Simulation summary

Q: What does EAM (force field) give for WPd₃ in I4/mmm (at 5 GPa)?
A: The frequency of the lowest Γ-point optical mode (negative values denote imaginary frequencies) is 121.4 1/cm.

Q: What does DFT-r2SCAN give for Mg₂NiZn₃ in R3̄m?
A: The frequency of the lowest Γ-point optical mode (negative values denote imaginary frequencies) is 95.88 1/cm.

Task: estimate the evGW0@r2SCAN result for Al₂Se₅ in I4/m (-1% uniaxial strain along [100]).
Answer: theoretical minimum direct band gap 2.927 eV

Task: estimate the DFT-PBEsol result for Ni₂CuAl₃ in Cmmm.
Answer: Debye temperature (elastic) 496.3 K

Task: estimate the PBEsol+U result for CsNa₄CuO₂Se in P4/mmm (remark: doubtful).
Answer: average ε∞ 3.876 and polarization-averaged long-wavelength refractive index 1.969

Task: estimate the DFT-r2SCAN result for ZrPtAl in P6̄2m (remark: doubtful: it relaxed to a cell whose proportions differ from the given one's by over 8%).
Answer: average volume per atom 18 Å³/atom

Q: What does DFT-r2SCAN give for Ru5Cu in P-6m2?
A: The average volume per atom is 13 Å³/atom.

Task: estimate the DFT-PBEsol result for SrCa₂LiN in P4/mmm.
Answer: elastic stiffness coefficient c33 66.58 GPa, elastic stiffness coefficient c44 21.99 GPa, direction-averaged Drude plasma frequency 3.286 eV, intraband plasma energy for polarisation parallel to the basal plane 3.227 eV, ωp ∥ c 3.402 eV and directionally averaged resistivity–mean free path product 17.77 10⁻¹⁶ Ω m²

Q: What does HSE06+BSE give for double perovskite NaLa₂TaO₆ (remark: doubtful)?
A: The electron–hole binding energy of the lowest direct excitonic state is 1.151 eV, the EX (lowest bright state) is 4.894 eV and the n(589 nm) with excitonic effects is 2.067.

Q: What does rigid-ion Morse (force field) give for MgZn₂O₃ in I4̄m2 (-0.75% biaxial strain in the (110) plane)?
A: The average volume per atom is 12 Å³/atom.

Q: What does DFT-r2SCAN give for Nb₄GeSn₃ in P4̄3m?
A: The frequency of the lowest Γ-point optical mode (negative values denote imaginary frequencies) is -59.94 1/cm.

Task: estimate the N12-SX result for NbS in P6̄m2.
Answer: average volume per atom 15 Å³/atom
Measurements on it find a volume of 15.55 Å³/atom (diffraction).

Task: estimate the DFT-r2SCAN result for BaCaGa in P4/nmm.
Answer: basal-plane resistivity due to electron-phonon scattering at room temperature 31.28 uOhm cm, ρc (phonon-limited, 300 K) 177.0 uOhm cm, λ 0.360 and electron MFP at room temperature 5.562 nm

Task: estimate the PBEsol+DMFT result for Zr₃VP₄ in P3m1.
Answer: max. long-lived d moment (PM state) 0.791 μB, largest equal-time local magnetic moment of any d shell 2.008 μB and quasiparticle mass enhancement 1/Z 1.493

Task: estimate the DFT-HSE06 result for SrCoO₆Br in P312 (on the lattice of SrCoO6I).
Answer: frequency of the lowest Γ-point optical mode (negative values denote imaginary frequencies) 111.2 1/cm

Q: What does PET-MAD-S 1.6 (machine-learned potential) give for CdHfF6 in Fm-3m?
A: The average volume per atom is 19 Å³/atom.